Simulation summary

compound & symmetry & system & functional & volume [Å³ per atom] & expt. \\
\hline
BaAu2 & P6/mmm & -1% biaxial strain in the (10-10) plane & GGA-PBEsol & 26.9 & unstrained BaAu2 (P6/mmm): volume 27.44 Å³/atom (diffraction) \\
zinc-blende BP & - & - & GGA-PBEsol & 11.6 & volume 11.68 Å³/atom (diffraction) \\
Cs2LiBiCl6 & Fm-3m & - & r²SCAN & 29.7 & - \\
Pt & - & at 5 GPa & SevenNet-0 (machine-learned potential) & 15.5 & Pt (Fm-3m) at ambient pressure: volume 15.08 Å³/atom (diffraction) \\
tetragonal AlBN2 & P-4m2 & (110)-plane biaxial strain: -1% & r²SCAN & 8.0 & - \\
tetragonal TiSiO4 & I-4m2 & uniaxially strained by +1.2% along [110] & rigid-ion Morse (force field) & 10.2 & - \\
antifluorite Na2S & Fm-3m & - & GGA-PBE & 23.7 & volume 23.39 Å³/atom (diffraction) \\
β-LiAl & Fd-3m & uniaxially strained by -2% along [110] & DFT-LDA & 15.1 & - \\
MgZnO2 & P-4m2 & - & GGA-PBE & 12.5 & - \\
Si & - & at 1.5 GPa & SCC-DFTB (tight binding) & 20.0 & Si (Fd-3m) at ambient pressure: volume 20.02 Å³/atom (300 K, diffraction) \\
orthorhombic MgZnSSe & Pmm2 & (010)-plane biaxial strain: +1.6% & GGA-PBEsol & 22.8 & - \\
AlB2-type ScB2 & - & at 15 GPa & DFT-LDA & 9.0 & ScB2 (P6/mmm) at ambient pressure: volume 10.08 Å³/atom (diffraction) \\
hcp Re & P63/mmc & +3% biaxial strain in the (10-10) plane & PET-MAD-S 1.6 (machine-learned potential) & 15.3 & unstrained Re (P63/mmc): volume 14.71 Å³/atom (diffraction) \\
trigonal Cu2Al3 & P-3m1 & (0001)-plane biaxial strain: +2% & GGA-PBEsol & 15.0 & - \\
RuNbN2 & P-3m1 & - & GGA-PBEsol & 10.3 & - \\
AlAs & - & uniaxially strained by -1% along [001] & GFN1-xTB (tight binding) & 21.7 & unstrained AlAs (F-43m): volume 22.67 Å³/atom (diffraction) \\